First-principles data

DFT (PBEsol) predicts that BaSrTi2O6 (I4mm) (+2% uniaxial strain along [100]) has a lattice constant c of 7.892 Å, a density of 5.569 g/cm³, a mean distance to the nearest neighbour of 2.095 Å, a shortest distance from Ba to its first shell of neighbours of 2.769 Å, a longest distance from Ba to its first shell of neighbours of 2.838 Å and a mean transverse strain of -0.578 %.
DFT (PBE) predicts that TlNbS3 (Pnma, no. 62) has a volume of 24.2 Å³ per atom.
r2SCAN meta-GGA predicts that Ti2CN (P4/mmm, no. 123) (8 GPa) has a density of states within about 0.2 eV of the Fermi level of 0.285 states/eV per atom and a mean Fermi velocity of 6.577 10⁵ m/s.
DFT (PBE) predicts that SnSiO4 (P-3m1) (remark: doubtful) has a formation energy of -1.84 eV per atom.
DFT (PBE) gives Li2SrTaNbO7 (Cmmm, no. 65) a hole mass (harmonic mean over directions) of 1.631 m_e.
DFT-LDA gives SbWAs3 (R-3c, no. 167) a density of states within about 0.2 eV of the Fermi level of 0.490 states/eV per atom.
r2SCAN meta-GGA predicts that CsCl-type VMn has a volume of 11.6 Å³ per atom. When it is measured, the volume is 12.19 Å³/atom (diffraction).
DFT (PBE) gives Tl6PSbO6 (Cm, no. 8) a density of 6.985 g/cm³, a mean distance to the nearest neighbour of 2.116 Å, a lattice constant a of 7.162 Å, a lattice constant b of 7.934 Å, a lattice constant c of 12.54 Å and a β of the conventional cell of 100.2 °.